Simulation summary

r²SCAN+rVV10 gives Ti₂HfSSe₅ (space group P3m1) a unit cell dimension a of 3.602 angstrom, a lattice parameter c of 18.17 angstrom, a density of 5.704 g/cm3 and an average nearest-neighbor distance ⟨dNN⟩ of 2.564 angstrom.

PBEsol gives MoV₂Ti (space group Immm) a mean atomic volume of 14.3 Å^3/atom.

r2SCAN predicts that MoAlO2 (space group R-3m) has a mean density of states in a window of roughly ±0.2 eV centred on EF of 0.259 states/eV per atom and a Fermi-surface average of vF of 6.671 10⁵ m/s.

MGGAC predicts that CH₃N₃O₂S (space group P-1) has a computed Eg of 4.90 eV.

BEEF-vdW gives FeCoPd4Ni5 (space group Cm) (-1.5% biaxial strain in the (001) plane) a net spin moment of 0.83 μB per atom.

vdW-DF3-opt1 predicts that Sn₃Ta₂S₁₀ (space group P-3m1) (in the Ta₂Sn₃Se₁₀ lattice) has a mean density of states in a window of roughly ±0.4 eV centred on EF of 0.343 states/eV per atom.

HSE06 predicts that Ba4Bi2S (space group I4/mmm) (at 4.5 GPa) has a volume change of -11.43 %.

HSE06 gives MoMg₃N₄ (space group Pmn2₁) (+0.75% (010) biaxial strain) a computed smallest direct gap of 4.421 eV, a strain energy per atom of 0.833 meV per atom and an avg. in-plane stress (+ = tension) of 1.528 GPa.

r2SCAN gives SnSrO₃ (space group Imma) (under uniaxial strain of +1.2% in the [010] direction) a mean atomic volume of 13.4 Å^3/atom. As measured, unstrained SnSrO3 (Pnma) has a volume of 13.13 Å³/atom (diffraction).

HLE17 gives Cr₂Sr₃O₈ (space group R-3m) a net spin moment of 0.15 μB per atom. In the lab, Cr2Sr3O8 (monoclinic, orbitally ordered, C2/c) shows a saturation moment per atom of 0.1515 μB (single crystal, in a saturating field, 1.5 K, pulsed high-field magnetisation).

r2SCAN predicts that NiBa₄AsO₈ (space group Cmmm) has a largest on-site spin moment of 1.013 μB.

r2SCAN gives Zn₄MgSe₄Te (space group Imm2) (-2.4% (001) biaxial strain) a computed smallest direct gap of 1.685 eV.

r2SCAN predicts that Al₄Ag₅ (space group Immm) has a unit cell dimension a of 3.880 angstrom, a b-axis length of 8.709 angstrom, a lattice parameter c of 8.726 angstrom, a density of 7.289 g/cm3, an average nearest-neighbor distance ⟨dNN⟩ of 2.792 angstrom and a shortest bond length from Al to its first coordination sphere of 2.789 angstrom.

PET-OMAD-S (machine-learned potential) gives Cr3Si-type NiV₃ a mean atomic volume of 12.2 Å^3/atom.

r2SCAN predicts that Ni₂PdB (space group Cmcm) (-1% (001) biaxial strain) has a mean atomic volume of 10.2 Å^3/atom.

SevenNet-l3i5 (machine-learned potential) predicts that RuPt2Ni2Ga5 (space group P4mm) has a mean atomic volume of 13.9 Å^3/atom.

PET-OMat-S (machine-learned potential) gives Mo₅Al (space group Cmmm) (+0.75% (010) biaxial strain) a strain energy per atom of 1.693 meV per atom and an avg. in-plane stress (+ = tension) of 2.331 GPa.

HSE06 gives Ni₅Sn (space group P-62m) (remark: doubtful: the cell isn't fully relaxed) a computed Eg of 0.00 eV.

SevenNet-0 (machine-learned potential) predicts that ZnHgO₂ (space group R-3m) (-1.6% (10-10) biaxial strain) (remark: doubtful: a label or description may not fit the structure that was computed) has a mean atomic volume of 14.0 Å^3/atom.

PBEsol gives NiCuAg₄W₂ (space group P4/nmm) a ΔHf of 0.73 eV atom⁻¹.

r2SCAN gives Pt₆Rh₂CoSc₃ (space group C2/m) (-3.6% (001) biaxial strain) (remark: doubtful) a strain energy per atom of 58.83 meV per atom.

PET-OMat-S (machine-learned potential) predicts that Ag₂Pd₅Se (space group I4mm) has a K0 of 111 GPa.

MACE-MPA-0 (machine-learned potential) gives Al₅NiPtRu₃ (space group P4mm) (+1.5% [001]/[100] shear strain) a strain energy per atom of 0.941 meV per atom and a σ_shear of 1.494 GPa.

LDA gives HgCdSTe (space group P3m1) (remark: without LO-TO splitting) a highest-frequency Γ mode without LO–TO splitting of 253 cm⁻¹.

rev-vdW-DF2 predicts that MnCdS2 (space group P-4m2) (remark: not the ground state) has an effective mass of electrons of 0.19 m0.

OFR2 gives InBiS2 (space group R-3m) a mean density of states in a window of roughly ±0.2 eV centred on EF of 0.138 states/eV per atom.

PBEsol gives AlIn₂N₃ (space group P3m1) (under uniaxial strain of +1% in the [0001] direction) a computed Eg of 0.27 eV.

r²SCAN+rVV10 gives ScAgS₂ (space group P3m1) a computed Eg of 1.77 eV.

PBEsol gives Co2AuCuSn4 (space group P-3m1) a mean atomic volume of 18.1 Å^3/atom.

rVV10 predicts that SiC (space group P3m1) has an effective mass of electrons of 0.37 m0. As measured, SiC (alpha, wurtzite, P63mc) has an electron mass of 0.6 m_e (300 K).

r2SCAN predicts that LuTa3O9 (space group Pnma) has a ΔHf of -3.27 eV atom⁻¹.

PBEsol gives ZrInN₂ (space group P4/mmm) a mean density of states in a window of roughly ±0.4 eV centred on EF of 0.284 states/eV per atom.